Calculated properties

LaY$_{3}$Pd$_{4}$O$_{10}$ in Pm, +1.2% biaxial strain in the (001) plane by r2SCAN meta-GGA -> lattice parameter a 6.555 Å, lattice parameter b 5.577 Å, unit-cell parameter c 6.399 Å, mass per unit volume 7.038 g cm⁻³, average nearest-neighbor distance ⟨d$_{NN}$⟩ 2.099 Å, d$_{min}$(Pd–first shell) 2.014 Å
ZnHg$_{3}$S$_{4}$ in P-43m by Stillinger-Weber (force field) -> ΔE$_{mix}$ vs. F-43m ZnS and F-43m HgS 12.43 meV atom⁻¹
PtNiCuAl$_{3}$ in P3m1, -2.4% uniaxial strain along [1-100] by r2SCAN meta-GGA -> electrical resistivity at 300 K 9.7 μΩ·cm
In$_{5}$P$_{2}$As$_{3}$ in Cm, at 6 GPa by HSE06 hybrid DFT -> lattice parameter a 13.76 Å, lattice parameter b 4.147 Å, unit-cell parameter c 10.16 Å, mass per unit volume 5.668 g cm⁻³, average nearest-neighbor distance ⟨d$_{NN}$⟩ 2.516 Å
MoFe$_{4}$ in I4/m by DFT (PBEsol) -> elastic stiffness coefficient c$_{13}$ 193.2 GPa, elastic stiffness coefficient c$_{33}$ 309.6 GPa, elastic stiffness coefficient c$_{44}$ 133.3 GPa, max. atomic spin moment m$_{s}$ 2.183 μ_B, isotropic Poisson ratio (VRH) 0.315, longitudinal acoustic velocity (polycrystalline average) 6.343 km/s
Zn$_{8}$SnGe$_{3}$O$_{16}$ in Cm by DFT (PBEsol) -> formation energy -1.53 eV/atom
antiperovskite Sr$_{3}$NSb in Pm-3m, -3% biaxial strain in the (001) plane by SevenNet-l3i5 (machine-learned potential) -> cell volume per atom 27.4 A^3/atom
Cu2CdHfSe2Te2 in Fmm2, +0.5% biaxial strain in the (001) plane by r2SCAN meta-GGA -> distance from Hf to its farthest first-shell neighbor 2.740 Å, out-of-plane strain ε$_{⊥}$ for the (001) orientation -0.677 %
YNbSn in P4/nmm by r2SCAN meta-GGA -> formation energy -0.54 eV/atom
Ga$_{4}$PAs$_{3}$ in Pmm2 by HSE06 hybrid DFT -> formation energy -0.48 eV/atom
VCuAl in I4mm by PET-OMAD-S (machine-learned potential) -> elastic stiffness coefficient c$_{44}$ 128.2 GPa, isotropic Poisson ratio (VRH) 0.293, longitudinal acoustic velocity (polycrystalline average) 6.371 km/s, transverse acoustic velocity v$_{T}$ in polycrystalline form 3.449 km/s, elastic Debye temperature θ$_{D}$ 488.5 K
HfZr$_{2}$Co$_{3}$Zn$_{3}$In$_{3}$ in Imm2 by DFT (PBEsol) (remark: without LO-TO splitting) -> top zone-centre optical mode 231 cm⁻¹
BaCu$_{2}$AlS$_{4}$ in I-42m by DFT (PBEsol) -> bulk modulus B 67 GPa
Mn$_{2}$CoSn in F-43m, +2% biaxial strain in the (111) plane by optB88-vdW (remark: doubtful: the run may have ended in a false, metastable or unconverged electronic or spin state) -> total magnetic moment per atom 1.93 μB/atom [experimental value: unstrained Mn2CoSn (F-43m): saturation moment per atom 0.745 μB (polycrystal, 5 K, SQUID)]
Nb$_{2}$PtPd in I4/mmm by DFT (PBEsol) -> direction-averaged ρλ 7.585 10⁻¹⁶ Ω m², ab-plane ρ × λ 7.410 10⁻¹⁶ Ω m², c-axis resistivity–mean free path product 7.960 10⁻¹⁶ Ω m², isotropic Poisson ratio (VRH) 0.305
MgSe (magnesium selenide) in P4$_{2}$/mnm, +0.8% biaxial strain in the (100) plane by GAM -> calculated bandgap 2.44 eV [experimental value: unstrained MgSe (zincblende, F-43m): band gap 4.0 eV]
TaRhRu2 in I-4m2, on the lattice of TaRhCu2 by DFT (PBEsol) -> average nearest-neighbor distance ⟨d$_{NN}$⟩ 2.645 Å, mean bond length between the Ru site and its 12 nearest neighbours 2.665 Å
Be$_{3}$HgS$_{2}$Se$_{2}$ in Fmm2 by DFT (PBEsol) -> electron effective mass 0.26 m_0
Zr3SeS5 in R3, +0.5% biaxial strain in the (0001) plane by HSE06+D3 -> calculated minimum vertical band gap 2.151 eV, energy difference ΔE with respect to the unstrained lattice 0.489 meV atom⁻¹, mean in-plane stress σ$_{∥}$ (positive = tensile) 0.758 GPa
La2CaTiO6 in R-3 by r2SCAN meta-GGA -> cell volume per atom 13.7 A^3/atom
Ca$_{4}$MgTe$_{5}$ in Immm by HLE17 -> calculated bandgap 2.30 eV
Ba$_{6}$BiSb$_{2}$Br$_{3}$ in C2/m by SevenNet-0 (machine-learned potential) -> bulk modulus B 40 GPa
Sc$_{3}$InN$_{4}$ in Pmmm by r2SCAN meta-GGA -> bulk modulus B 205 GPa
PtZr$_{2}$S$_{3}$Se$_{3}$ in P3m1 by HSE06+D3(BJ) (remark: without LO-TO splitting) -> top zone-centre optical mode 350 cm⁻¹